First-principles data

Formula; Space group; System; Theory; Remark; Result; expt.
In5GaSe6; P3m1; Si substituting for In (site 2 of 5), 1 in 20; r²SCAN+D3(BJ); doubtful; calculated widest gap near the Fermi level 0.517 eV; -
Pb3O4; Pbam, #55; substitutional palladium on the lead site (site 1 of 2), 1/12 substitution; HSE06 hybrid DFT; -; "calculated widest gap near the Fermi level 1.878 eV; calculated gap between filled and empty levels 1.878 eV"; undoped Pb3O4 (P42/mbc): band gap = 2.1 eV (diffuse reflectance spectroscopy)
TlK2RbCl4; P2/m, #10; substitutional bromine on the chlorine site (next to 3 K, 1 Rb and 2 Tl), 1/16 substitution; SCAN0; -; "calculated widest gap near the Fermi level 5.996 eV; calculated gap between filled and empty levels 5.996 eV"; -
LiKS; P6_3/mmc, #194; substitutional chlorine on the sulfur site, 1/8 substitution; DD-PBE0; -; "calculated widest gap near the Fermi level 3.361 eV; calculated gap between filled and empty levels 0.000 eV"; -
In2Al3N5; I-4m2; neutral O interstitial, 50-atom cell; SCAN; -; "calculated widest gap near the Fermi level 1.829 eV; calculated gap between filled and empty levels 1.829 eV"; -
cubic ZrBaO3; -; substitutional chromium on the zirconium site, with 25% chromium; B1WC; -; "calculated widest gap near the Fermi level 2.307 eV; calculated gap between filled and empty levels 0.000 eV; net spin moment of the cell 2 μB; largest spin moment on one atom 2.130 μB"; undoped ZrBaO3 (Pm-3m): band gap = 5.02 eV (powder, diffuse reflectance)
InSbSTe2; P1, #1; -; HSE06+D3(BJ); -; "calculated widest gap near the Fermi level 0.574 eV; calculated gap between filled and empty levels 0.574 eV"; -
PdU2S4; Fdd2, #43; -; HISS; -; "calculated widest gap near the Fermi level 1.287 eV; calculated gap between filled and empty levels 1.287 eV; largest spin moment on one atom 1.868 μB"; -
AgScCa2Te4; P2/m, #10; -; HSE06 hybrid DFT; -; "calculated widest gap near the Fermi level 0.885 eV; calculated gap between filled and empty levels 0.885 eV"; -
stannite SnZnAg2S4; -; substitutional yttrium on the silver site, 1/8 substitution; HSE06 hybrid DFT; -; "calculated widest gap near the Fermi level 0.912 eV; calculated gap between filled and empty levels 0.000 eV"; -
hexagonal Mg3BN3; -; substitutional lead on the magnesium site (4-fold site), 1/18 substitution; HSE06 hybrid DFT; -; "calculated widest gap near the Fermi level 2.323 eV; calculated gap between filled and empty levels 2.323 eV"; -
rhombohedral perovskite AlBiO3; -; substitutional yttrium on the bismuth site, with 12.5% yttrium; HISS; -; "calculated widest gap near the Fermi level 4.941 eV; calculated gap between filled and empty levels 4.941 eV"; -
beta′-MoO3; -; substitutional iridium on the molybdenum site (site 1 of 2), 1/8 substitution; HSE06 hybrid DFT; -; "calculated widest gap near the Fermi level 1.427 eV; calculated gap between filled and empty levels 1.427 eV; net spin moment of the cell 3 μB; largest spin moment on one atom 0.992 μB"; undoped MoO3 (orthorhombic alpha-MoO3, Pnma): band gap = 3.2 eV
FeCu2SiS4; Pmn2_1, #31; -; HISS; -; "calculated widest gap near the Fermi level 2.745 eV; calculated gap between filled and empty levels 2.745 eV; largest spin moment on one atom 3.536 μB"; ordered moment = 2.9 μB (for Fe, give or take 0.1, at 2 K, by neutron diffraction, on a powder)
ZrBa6S8; Fm-3m, #225; substitutional arsenic on the sulfur site (5-fold site), 1/16 substitution; HSE06 hybrid DFT; -; "calculated widest gap near the Fermi level 1.653 eV; calculated gap between filled and empty levels 0.000 eV; net spin moment of the cell 1 μB; largest spin moment on one atom 0.522 μB"; -
ordered BeGeP0.5As1.5; C2, #5; substitutional indium on the germanium site, with 25% indium; HSE06 hybrid DFT; -; "calculated widest gap near the Fermi level 0.757 eV; calculated gap between filled and empty levels 0.000 eV"; -
InHg2AgTe4; I-42m, #121; substitutional antimony on the tellurium site, 1/16 substitution; HSE06 hybrid DFT; -; "calculated widest gap near the Fermi level 0.308 eV; calculated gap between filled and empty levels 0.000 eV"; -
BaCF; C2/m; P substituting for C, 1 in 8; PBEsol+D3(BJ); -; "calculated widest gap near the Fermi level 1.913 eV; calculated gap between filled and empty levels 0.000 eV"; -
ordered CsSrAs0.5Sb0.5; P4mm, #99; -; HSE06 hybrid DFT; -; "calculated widest gap near the Fermi level 1.801 eV; calculated gap between filled and empty levels 1.801 eV"; -
ScAsSe; Pnma; N substituting for Se, 1 in 8; HSE06 hybrid DFT; -; "calculated widest gap near the Fermi level 0.313 eV; calculated gap between filled and empty levels 0.000 eV"; -
rock-salt MgSe; Fm-3m; Ir substituting for Mg, 1 in 16; RS-DDH; -; "calculated widest gap near the Fermi level 1.616 eV; calculated gap between filled and empty levels 0.000 eV; net spin moment of the cell 1 μB; largest spin moment on one atom 0.604 μB"; undoped MgSe (zinc blende, F-43m): band gap = 4.05 eV (300 K)
ReW2NbSe8; Imm2, #44; neutral rhenium antisite on the selenium site (site 1 of 4), 24-atom supercell; rVV10; doubtful; calculated widest gap near the Fermi level 0.421 eV; -
Ge2As2Te5; P-3m1, #164; substitutional antimony on the germanium site, 1/8 substitution; HSE06 hybrid DFT; -; "calculated widest gap near the Fermi level 0.466 eV; calculated gap between filled and empty levels 0.000 eV"; -
Al2Mg3GeO8; Cm, #8; neutral oxygen monovacancy (site 6 of 8), 28-atom supercell; HSE06 hybrid DFT; -; "calculated widest gap near the Fermi level 2.625 eV; calculated gap between filled and empty levels 1.700 eV"; -
InBa3Se4Cl; I4/mcm, #140; neutral chlorine monovacancy, 36-atom supercell; DD-PBE0; doubtful: the result may owe much to the strain of another method's geometry; "calculated widest gap near the Fermi level 2.566 eV; net spin moment of the cell 1 μB; largest spin moment on one atom 0.021 μB"; -
Ta2NbSbO10; Cm; N substituting for O (site 2 of 8), 5% N; PBE0; -; "calculated widest gap near the Fermi level 3.120 eV; calculated gap between filled and empty levels 3.120 eV; net spin moment of the cell 1 μB; largest spin moment on one atom 0.573 μB"; -
GaB2P3; Cm, #8; -; r2SCAN meta-GGA; -; "calculated widest gap near the Fermi level 0.528 eV; calculated gap between filled and empty levels 0.528 eV"; -
Si3As4; P-43m, #215; neutral silicon antisite on the arsenic site, 56-atom supercell; mBJ; -; "calculated widest gap near the Fermi level 0.224 eV; calculated gap between filled and empty levels 0.000 eV"; -
ZnMoO4; P2/c; Ge substituting for O (2-fold site), 6.25% Ge; DD-PBE0; -; "calculated widest gap near the Fermi level 1.888 eV; calculated gap between filled and empty levels 1.888 eV; net spin moment of the cell 2 μB"; undoped ZnMoO4 (wolframite, P2/c): band gap = 3.22 eV
Al2Fe3Si3; P-1, #2; -; DD-r²SCANH; -; "calculated widest gap near the Fermi level 0.609 eV; calculated gap between filled and empty levels 0.609 eV"; band gap = 0.18 eV (polycrystal, Arrhenius plot of resistivity)
CsClF2; C2/m; neutral F vacancy, 32-atom cell; r²SCAN+D3(BJ)-ATM; -; "calculated widest gap near the Fermi level 2.051 eV; calculated gap between filled and empty levels 2.017 eV"; -
wolframite-type TaScO4; P2/c, #13; substitutional molybdenum on the tantalum site, 1/4 substitution; DFT (PBEsol); -; "calculated widest gap near the Fermi level 2.613 eV; calculated gap between filled and empty levels 0.016 eV"; -